At the DFT (PBEsol) level, rock-salt barium monoselenide (space group No. 225) shows an isotropic aggregate V_P of 3.720 km s⁻¹, a S-wave velocity of the polycrystalline material of 2.111 km s⁻¹ and a θ_D from the mean sound velocity of 213.3 K. According to PET-MAD-S 1.6 (machine-learned potential), B3 Ga1 N4 (space group No. 6) (fixed ScB3N4 cell) (remark: without LO-TO splitting) has a highest-frequency Γ mode without LO–TO splitting of 1211 cm^-1. According to GFN1-xTB (tight binding), 4H-carborundum (biaxially strained by -3.6% in the (0001) plane, cell otherwise fixed) has an elastic strain energy of 51.56 meV per atom and a mean in-plane stress σ_∥ (positive = tensile) of -21.86 GPa. According to PET-OMAD-S (machine-learned potential), Ga2AlBSb4 (space group I-42m) has a bulk modulus B_0 of 58 GPa. According to HSE06 hybrid DFT, the scandium aluminum gallium nitride Sc2AlGaN4 (space group No. 12) has a computed band-gap energy of 2.31 eV. At the r2SCAN meta-GGA level, Ga3 P1 Sb2 (space group No. 156) (fixed Ga3PAs2 cell) shows a DOS within ~0.2 eV of E_F of 0.017 states/eV per atom. According to DFT-LDA, intermetallic Cu7In (space group No. 225) (fixed Pt7In cell) has a DOS within ~0.2 eV of E_F of 0.254 states/eV per atom. According to r2SCAN meta-GGA, the barium silver arsenide Ba2AgAs (space group No. 160) has a volume per atom of 40.0 Å3/atom. According to PET-OMat-S (machine-learned potential), intermetallic Mn5Sn (space group No. 65) (fixed Mn5Ge cell) has a wavenumber of the lowest-lying optical phonon at the Brillouin zone centre (negative if imaginary) of 173.2 cm^-1. According to DFT (PBEsol), the zinc cadmium tin oxide ZnCdSn3O8 (space group No. 8) (+1% uniaxial deformation along [010]) has a wavenumber of the lowest-lying optical phonon at the Brillouin zone centre (negative if imaginary) of 94.76 cm^-1. According to HSE06 hybrid DFT, As1 Ir1 Te1 (space group No. 198) has a computed band-gap energy of 1.54 eV. According to r2SCAN-L, the hafnium rhodium copper silicide HfRhCuSi2 (space group No. 22) has a DOS within ~0.4 eV of E_F of 0.435 states/eV per atom. At the SOGGA level, Ga1 In1 S2 Te2 Zn1 (space group No. 1) shows a ΔE_f of -0.46 eV atom⁻¹. According to SCAN, the scandium bismuth selenide Sc3Bi2Se (space group No. 12) has a DOS within ~0.4 eV of E_F of 0.438 states/eV per atom. According to DFT (PBEsol), intermetallic Mg2Y2LuIn (space group No. 164) has a DOS within ~0.4 eV of E_F of 0.799 states/eV per atom, a G_Hill of 31.10 GPa, a Young's modulus E in the Hill approximation of 77.98 GPa, a single-crystal elastic constant C11 of 114.9 GPa, a single-crystal elastic constant C12 of 31.18 GPa and a single-crystal elastic constant C13 of 15.31 GPa. According to PET-MAD-S 1.6+D3(BJ) (machine-learned potential), calcium fluorotitanate (CaTiF6) (space group No. 225) has a volume per atom of 17.4 Å3/atom. Experimentally, CaTiF6 (R-3m) has a volume of 16.99 Å³/atom (diffraction). According to DFT (PBEsol), lithium indium ditelluride (LiInTe2) (space group No. 156) has a ΔE_f of -0.48 eV atom⁻¹. At the M11 level, GaAl3As2PSb (space group Pm) (-1% biaxial strain in the (001) plane) shows a computed E_g^dir of 4.988 eV. At the r2SCAN meta-GGA level, BeMg3Te4 (space group Cm) (-1.5% uniaxial strain along [010], other dimensions held) shows an elastic strain energy of 1.419 meV per atom and a uniaxial normal stress (compression negative) of -1.001 GPa. At the DFT-LDA level, Y3Ag (space group P4/mmm) shows a volume per atom of 25.9 Å3/atom. At the r2SCAN meta-GGA level, wurtzite zinc monoxide (-0.75% (10-10) biaxial strain) shows a volume per atom of 11.7 Å3/atom. Experiment gives unstrained ZnO (P63mc) a volume of 11.90 Å³/atom (293 K, diffraction). According to DFT (PBEsol), intermetallic PtNi5 (space group No. 187) (fixed CoNi5 cell) has a magnetic moment per atom of 0.57 μ_B/atom. According to PET-OMat-S (machine-learned potential), Au1 Bi1 Ge1 (space group No. 156) (remark: doubtful: it relaxed to a cell whose proportions differ from the given one's by over 8%) has a single-crystal elastic constant C44 of 6.36 GPa, a Voigt-Reuss-Hill Poisson ratio ν_VRH of 0.426, an isotropic aggregate V_P of 2.249 km s⁻¹, a S-wave velocity of the polycrystalline material of 0.809 km s⁻¹ and a θ_D from the mean sound velocity of 94.40 K. According to revPBE0, Hg4 S3 Se3 Zn2 (space group No. 156) (-0.75% (0001) biaxial strain) has a computed E_g^dir of 1.096 eV.